DFT results

Within PBEsol, hexagonal diamond Si (remark: without LO-TO splitting) is found to have a highest phonon wavenumber at q = 0 (without LO–TO splitting) of 503 cm^-1. When it is measured, the highest zone-centre phonon is 516 cm⁻¹ (4-layer polytype, powder, Raman at room temperature). HfTiGe2C4 (P3m1) was studied in r²SCAN (remark: without LO-TO splitting), where its highest phonon wavenumber at q = 0 (without LO–TO splitting) equals 756 cm^-1. Pb4CdS3Se2 (I4mm) was studied in HISS (remark: without LO-TO splitting), where its highest phonon wavenumber at q = 0 (without LO–TO splitting) equals 237 cm^-1. Within PBEsol, Ta2Cu (P21/m) (remark: without LO-TO splitting) is found to have a highest phonon wavenumber at q = 0 (without LO–TO splitting) of 216 cm^-1. Within r²SCAN, Ba2V3O9 (P21) (+0.5% biaxial strain in the (001) plane) (remark: without LO-TO splitting) is found to have a highest phonon wavenumber at q = 0 (without LO–TO splitting) of 948 cm^-1. Hf2N2Se (P63/mmc) was studied in PET-OMat-S (machine-learned potential) (remark: without LO-TO splitting), where its highest phonon wavenumber at q = 0 (without LO–TO splitting) equals 641 cm^-1. Ca2AsI (R-3m) (on the lattice of Ca2PI) was studied in PBEsol (remark: without LO-TO splitting), where its highest phonon wavenumber at q = 0 (without LO–TO splitting) equals 242 cm^-1. wurtz-stannite Cu2CdSiS4 (+1.5% uniaxial strain along [010], other dimensions held) was studied in PBEsol (remark: without LO-TO splitting), where its highest phonon wavenumber at q = 0 (without LO–TO splitting) equals 503 cm^-1. CaYAgSe3 (Cmcm) was studied in PET-MAD-S 1.6+D3(BJ) (machine-learned potential) (remark: without LO-TO splitting), where its highest phonon wavenumber at q = 0 (without LO–TO splitting) equals 208 cm^-1. Within MACE-MPA-0 (machine-learned potential), Al3B2N4Sb (R3m) (remark: without LO-TO splitting) is found to have a highest phonon wavenumber at q = 0 (without LO–TO splitting) of 1064 cm^-1. TlSbF6 (R-3m) (+3% shear strain between [1-100] and [11-20]) was studied in PBEsol (remark: without LO-TO splitting), where its highest phonon wavenumber at q = 0 (without LO–TO splitting) equals 606 cm^-1. Pb3GeSe4 (P4/mmm) (on the lattice of Pb3SnSe4) was studied in HSE06 (remark: without LO-TO splitting), where its highest phonon wavenumber at q = 0 (without LO–TO splitting) equals 156 cm^-1. CsVS2 (C2/c) was studied in PET-OMat-S (machine-learned potential) (remark: without LO-TO splitting), where its highest phonon wavenumber at q = 0 (without LO–TO splitting) equals 440 cm^-1. Within r²SCAN, AgMnO2 (C2/m) (+2% biaxial strain in the (100) plane, other dimensions held) (remark: not the ground state; without LO-TO splitting) is found to have a highest phonon wavenumber at q = 0 (without LO–TO splitting) of 606 cm^-1. InGaAl2N4 (Amm2) was studied in r²SCAN (remark: without LO-TO splitting), where its highest phonon wavenumber at q = 0 (without LO–TO splitting) equals 740 cm^-1. Within PET-MAD-S 1.6 (machine-learned potential), A15 Cr3Pt (at 1.5 GPa) (remark: without LO-TO splitting) is found to have a highest phonon wavenumber at q = 0 (without LO–TO splitting) of 235 cm^-1. Within HISS, Pb3ZnS4 (P4/mmm) (remark: without LO-TO splitting) is found to have a highest phonon wavenumber at q = 0 (without LO–TO splitting) of 335 cm^-1. Within AM05, VWO2 (R-3m) (remark: without LO-TO splitting) is found to have a highest phonon wavenumber at q = 0 (without LO–TO splitting) of 612 cm^-1. Ca4Cd2SbAsBi2 (Cm) was studied in r²SCAN (remark: without LO-TO splitting), where its highest phonon wavenumber at q = 0 (without LO–TO splitting) equals 233 cm^-1. GeS2 (I-42d) (+1.2% uniaxial strain along [110]) was studied in r²SCAN (remark: without LO-TO splitting), where its highest phonon wavenumber at q = 0 (without LO–TO splitting) equals 404 cm^-1. Within HSE06+D3, C2HgN2S2 (P21/c) (on the lattice of C2HgN2Se2) (remark: without LO-TO splitting) is found to have a highest phonon wavenumber at q = 0 (without LO–TO splitting) of 2280 cm^-1. Experimentally, unstrained C2HgN2S2 (C2/m) has a highest zone-centre phonon of 2112 cm⁻¹ (Raman spectroscopy). Within PBEsol, SnZnS2 (P3m1) (remark: without LO-TO splitting) is found to have a highest phonon wavenumber at q = 0 (without LO–TO splitting) of 320 cm^-1. In6GaAs3Sb4 (Cm) was studied in CHGNet 0.3.0 (machine-learned potential) (remark: without LO-TO splitting), where its highest phonon wavenumber at q = 0 (without LO–TO splitting) equals 155 cm^-1. PbSn5S6 (C2/m) was studied in PET-MAD-S 1.6 (machine-learned potential) (remark: without LO-TO splitting), where its highest phonon wavenumber at q = 0 (without LO–TO splitting) equals 221 cm^-1. Within SevenNet-0 (machine-learned potential), In2Al3As2Sb3 (R3m) (-4.5% biaxial strain in the (0001) plane) (remark: without LO-TO splitting) is found to have a highest phonon wavenumber at q = 0 (without LO–TO splitting) of 315 cm^-1. Within PBEsol, Cd2P2O7 (C2/m) (remark: without LO-TO splitting) is found to have a highest phonon wavenumber at q = 0 (without LO–TO splitting) of 1060 cm^-1. Within CHGNet 0.3.0+D3(BJ) (machine-learned potential), SrBi2O4 (R-3m) (+4.5% uniaxial strain along [11-20]) (remark: without LO-TO splitting) is found to have a highest phonon wavenumber at q = 0 (without LO–TO splitting) of 632 cm^-1. Within SevenNet-0 (machine-learned potential), Rb2NaZnF6 (Fm-3m) (remark: without LO-TO splitting) is found to have a highest phonon wavenumber at q = 0 (without LO–TO splitting) of 374 cm^-1. Within r²SCAN, Ga2Ge2O7 (C2/m) (remark: without LO-TO splitting) is found to have a highest phonon wavenumber at q = 0 (without LO–TO splitting) of 1088 cm^-1. Within r²SCAN, AuAgSn (F-43m) (remark: without LO-TO splitting) is found to have a highest phonon wavenumber at q = 0 (without LO–TO splitting) of 136 cm^-1. 3R-TaS2 (-1% uniaxial strain along [0001]) was studied in HSE06+D3(BJ) (remark: without LO-TO splitting), where its highest phonon wavenumber at q = 0 (without LO–TO splitting) equals 425 cm^-1. Measurements on unstrained TaS2 (2H, P63/mmc) find a highest zone-centre phonon of 404 cm⁻¹ (single crystal, 300 K, Raman spectroscopy). hcp Au (P63/mmc) was studied in r²SCAN (remark: without LO-TO splitting), where its highest phonon wavenumber at q = 0 (without LO–TO splitting) equals 134 cm^-1.